crystal & symmetry & system & method & remark & result & observed \\
\hline
PtCuGa & F-43m, #216 & cell parameters taken from PtCuNi & DFT (PBE) & - & DOS within ~0.2 eV of E_F 0.374 states/eV per atom; average Fermi velocity 9.923 10⁵ m/s & - \\
In6P4SbAs & Cm & - & DFT (PBEsol) & without LO-TO splitting & highest-frequency Γ mode without LO–TO splitting 323 cm⁻¹ & - \\
tin antimonide (SnSb) & P-6m2, #187 & - & DFT (PBE) & - & DOS within ~0.4 eV of E_F 0.540 states/eV per atom & - \\
PbSi2N4 & I-42d, #122 & - & GFN1-xTB (tight binding) & - & c33 196.5 GPa; c44 79.54 GPa; ν_VRH 0.294; polycrystalline longitudinal elastic wave velocity v_l 6.054 km s⁻¹; polycrystalline transverse sound velocity 3.271 km s⁻¹; Debye temperature (elastic) 467.8 K & - \\
TiSnO4 & Pnc2, #30 & -2.4% [010] uniaxial strain, lateral dimensions fixed & DFT (PBEsol) & - & average electron effective mass 1.05 m_e & - \\
4H-silicon carbide & - & -2.4% biaxial strain parallel to (0001) & EDIP (force field) & without LO-TO splitting & highest-frequency Γ mode without LO–TO splitting 1124 cm⁻¹ & unstrained SiC (3-layer polytype, F-43m): highest zone-centre phonon = 795 cm⁻¹ (Raman) \\
ordered Si0.5Ge0.5 & R-3m, #166 & +1% biaxial strain parallel to (0001) & DFT (PBE) & - & frequency of the lowest Γ-point optical mode (negative values denote imaginary frequencies) 76.10 cm⁻¹ & - \\
ZnNb2Se6 & P42/mnm, #136 & - & rSCAN & doubtful: it includes the strain energy of another functional's geometry & formation enthalpy -0.63 eV atom⁻¹ & - \\
Ru3Ni2 & Immm & - & PW91 & - & DOS within ~0.2 eV of E_F 1.400 states/eV per atom & - \\
Cs2CdSeSO6 & R3m, #160 & under an applied pressure of 4.5 GPa & HSE06@PBE & - & calculated energy gap 5.05 eV & - \\
ordered TiS0.5Se1.5 & P3m1, #156 & - & optB88-vdW & - & cell volume per atom 22.1 Å^3/atom & - \\
orthorhombic LaScO3 & Pnma & - & MACE-MPA-0 (machine-learned potential) & - & E − E(P3m1) -201.4 meV atom⁻¹ & - \\
Na7CrP4 & Pmn21, #31 & - & DFT (PBE) & - & a 8.799 Å; b 8.055 Å; unit-cell parameter c 7.357 Å & - \\
Ge5SiN8 & R-3m & -3.6% uniaxial strain along [1-100] & rSCAN & - & calculated energy gap 2.33 eV & - \\
InSbPAs & Pmm2, #25 & - & DFT (PBEsol) & - & calculated energy gap 0.00 eV & - \\
Cu3Mg2CdP4 & P-42m, #111 & - & RPBE & - & DOS within ~0.2 eV of E_F 0.548 states/eV per atom & - \\